DFT results

| compound | symmetry | system | method | remark | result | measured |
|---|---|---|---|---|---|---|
| Ba2Ag | P-3m1 | - | r2SCAN | - | formation enthalpy -0.1 eV per atom | - |
| Pb2SnCl6 | R-3m | on the lattice of Pb2SnBr6 | rVV10 | doubtful: a control may not isolate what it is meant to, or may not be quite as described | min. optical phonon freq. at Γ (imag. as negative) 12.60 cm-1 | - |
| SnPS3 | R-3 | -2% uniaxial strain along [11-20] | r²SCAN+rVV10 | - | min. optical phonon freq. at Γ (imag. as negative) 46.62 cm-1 | - |
| NdCsO2 | R-3m, #166 | pressure: 8 GPa | PBE0-1/3 | - | net magnetization 0.8 Bohr magnetons per atom | - |
| AlAsS4 | I-4, #82 | - | PBEsol | - | formation enthalpy -0.4 eV per atom | - |
| InCuNi2 | I4/mmm, #139 | - | HSE06 | without LO-TO splitting | maximum zone-center phonon frequency (no LO-TO splitting) 241 cm-1 | - |
| Ca3AlGa2Si2NbO14 | C2, #5 | +1% [100] uniaxial strain | r2SCAN | - | average volume per atom 12 A^3/atom | - |
| Sn2PtAuPd | P3m1, #156 | lattice parameters set to PdAuNiSn2 values | HSE06 | - | theoretical band gap 0.0 eV | - |
| RbAuC2 | P4/mmm | -3% uniaxial strain along [001] | HSE06 | - | theoretical minimum direct energy gap 2.811 eV | - |
| AlSbO3 | R3m | - | LAK | - | formation enthalpy -2.3 eV per atom | - |
| Mg3ZnO2S2 | C2 | - | r2SCAN | - | average volume per atom 16 A^3/atom | - |
| BeZn4S4Te | R3m | - | HSE06 | - | theoretical minimum direct energy gap 1.256 eV | - |
| Ba4SbTe2Cl | I4/mmm | - | r²SCAN+D3(BJ) | - | reciprocal of the direction-averaged inverse hole effective mass 0.393 mₑ | - |
| C2BiSbO6 | R3m, #160 | - | MACE-MPA-0+D3(BJ) (machine-learned potential) | - | maximum zone-centre phonon frequency ω_max of the modelled cell 1465 cm-1 | - |
| ScSb3STe5 | Pm, #6 | - | rVV10 | - | formation enthalpy -0.4 eV per atom | - |
| Hg4PbTe5 | Imm2, #44 | - | MACE-MPA-0 (machine-learned potential) | without LO-TO splitting | maximum zone-center phonon frequency (no LO-TO splitting) 122 cm-1 | - |
| AlLu | Pm-3m, #221 | - | vdW-DF-C09 | without LO-TO splitting | maximum zone-center phonon frequency (no LO-TO splitting) 247 cm-1 | - |
| Pt9NiMn2 | P-3m1, #164 | biaxial ε∥ = +1.6%, (0001) plane | PBEsol | - | cell length a 5.540 Å; c lattice constant 6.602 Å; density ρ 18.21 g/cm3; average nearest-neighbor distance 2.709 Å; d_min(Ni–first shell) 2.710 Å; longest Ni–X distance (X = first-shell neighbor) 2.770 Å | - |
| AlGaO3 | Cm, #8 | - | PBEsol | doubtful: it relaxed to a cell whose proportions differ from the given one's by over 8% | average volume per atom 13 A^3/atom | - |
| PtNiSi | P42/mmc | - | PBEsol | - | compression modulus 207 GPa | - |
| CuAl5 | Pmmm | - | optPBE-vdW | without LO-TO splitting | maximum zone-center phonon frequency (no LO-TO splitting) 308 cm-1 | - |
| Cu2Y2Zn2As3P | Cm, #8 | biaxially strained by +2% in the (001) plane, cell otherwise fixed | r²SCANh+SOC | - | theoretical minimum direct energy gap 0.695 eV; energy relative to the unstrained structure 9.302 meV per atom; mean in-plane stress (negative in compression) 3.751 GPa | - |
| HfTiN2Br2 | P2/m | - | r²SCAN+D3(BJ) | - | formation enthalpy -1.8 eV per atom | - |
| 2H-tungsten(IV) selenide | P6_3/mmc, #194 | - | r²SCAN+D3(BJ) | - | formation enthalpy -0.6 eV per atom | formation enthalpy = -190 kJ/mol (at 298 K) |
| PtCoSi | P4/nmm | - | PBEsol | - | min. optical phonon freq. at Γ (imag. as negative) 87.98 cm-1; basal-plane resistivity due to electron-phonon scattering at 300 K 25.40 μΩ-cm; ρph(300 K) along c 20.78 μΩ-cm; λep 0.272; conduction-electron mean free path at 300 K 4.855 nm | - |
| GaCoGe | F-43m, #216 | - | PBEsol | - | formation enthalpy -0.2 eV per atom | - |
| W2Se3Te | P3m1, #156 | biaxial ε∥ = +1.5%, (0001) plane | LDA | - | energy relative to the unstrained structure 6.146 meV per atom; mean in-plane stress (negative in compression) 3.168 GPa | - |
| AlGa2InO6 | R-3, #148 | pressure: 10 GPa | mBJ | - | theoretical band gap 5.0 eV | - |
| NiFe3PdCr | R3m, #160 | - | r2SCAN | - | net magnetization 2.3 Bohr magnetons per atom | - |
| BaSr2CaO4 | Cmmm | -0.8% biaxial strain in the (001) plane | PBEsol | - | energy relative to the unstrained structure 1.228 meV per atom; mean in-plane stress (negative in compression) -1.471 GPa | - |
| LaSrPSe | R3m, #160 | - | PBEsol | - | formation enthalpy -1.8 eV per atom | - |
| GaHg2Y3 | P4/mmm, #123 | - | PET-OMat-S (machine-learned potential) | - | formation enthalpy -0.6 eV per atom | - |